DFT results

SiO2 (P21); DFT-PBEsol; volume: 15.2 Å³/atom [measured: SiO2 (P3221): volume = 13.03 Å³/atom (diffraction)]
C<sub>8</sub>H<sub>9</sub>NO (P-1); evGW0@r²SCAN; calculated band gap: 6.27 eV
Co1 O6 W1 Y2 (R-3), using the Y2CoCrO6 cell parameters; vdW-DF-cx; DOS within ~0.2 eV of E<sub>F</sub>: 0.641 states/eV per atom; spin polarisation of the electronic states near the Fermi level: -18.93 %; maximum site-projected spin moment: 1.682 μ_B
Al2 Lu1 O6 Y1 (P-3m1), uniaxially strained by +2% along [1-100]; revTPSS; calculated min. direct gap: 3.922 eV
Hf<sub>3</sub>GeO<sub>8</sub> (I-42m), with the lattice vectors of Hf<sub>3</sub>SiO<sub>8</sub>; DFT-HSE06; elastic stiffness c33: 385.4 GPa; elastic stiffness c44: 26.30 GPa; Hill-averaged Poisson ratio: 0.381; v<sub>L</sub> (polycrystal): 5.913 km s⁻¹; transverse wave speed c<sub>T</sub> in a polycrystalline solid: 2.591 km s⁻¹; Debye temperature derived from elastic moduli: 397.2 K
Ga<sub>2</sub>Al<sub>3</sub>AsSb<sub>4</sub> (Cm), uniaxial [010] strain of +2%; DFT-r2SCAN (remark: doubtful); effective mass of electrons: 0.09 mₑ
Ta2O5 (Cmmm), +3.6% shear strain between [001] and [100]; DFT-r2SCAN; E<sub>strain</sub>: 3.765 meV/atom; τ: 2.434 GPa
KGdTe<sub>2</sub> (R-3m); vdW-DF-cx+U; maximum site-projected spin moment: 6.883 μ_B
KRhS2 (R3m); BEEF-vdW; volume: 20.9 Å³/atom
SbGaS2Se (Cmc21); r²SCAN+D3(BJ); effective mass of electrons: 0.59 mₑ
RuCo<sub>2</sub>Ni<sub>2</sub>Si<sub>10</sub> (R3m); WC; DOS within ~0.4 eV of E<sub>F</sub>: 0.279 states/eV per atom
Sc<sub>2</sub>FeGa<sub>4</sub>Sn<sub>2</sub> (I4/mmm); DFT-PBEsol; volume: 18.5 Å³/atom